Simulation summary

* CuPt-type GaInAs2: GGA-PBE (remark: doubtful: it includes the strain energy of another functional's geometry) formation enthalpy -0.26 eV/atom
* AlBN2 (space group R3m): LDA conduction-band effective mass 0.41 mₑ
* Ga3Al3NAs5 (space group #6): GFN1-xTB (tight binding) V/N 20.6 A^3/atom
* YbAu2In (space group #225), (111)-plane biaxial strain: -0.75%: GGA-PBEsol V/N 19.7 A^3/atom; vs measured: unstrained YbAu2In (Fm-3m): volume = 20.18 Å³/atom (diffraction)
* AlGaB2N4 (space group #38), under uniaxial strain of -1% in the [001] direction: LDA (remark: doubtful) conduction-band effective mass 0.66 mₑ
* Sn2BiTaO6 (space group R-3), on the lattice of Pb2BiTaO6: LAK mh* (harmonic average over directions) 0.651 mₑ
* CaTiFe4 (space group #216): MACE-MPA-0 (machine-learned potential) bulk modulus 111 GPa
* Na3As-type K3Sb: LDA theoretical density 2.529 g/cm^3, nearest-neighbor distance averaged over all atoms 3.439 Å, length of lattice vector a 5.893 Å, c-axis lattice parameter 10.44 Å, mean Sb-site bond distance (CN = 5) 3.432 Å; vs measured: density = 2.36 g/cm³ (hexagonal, Na3As type, X-ray density), a = 6.03, c = 10.69 Å (α)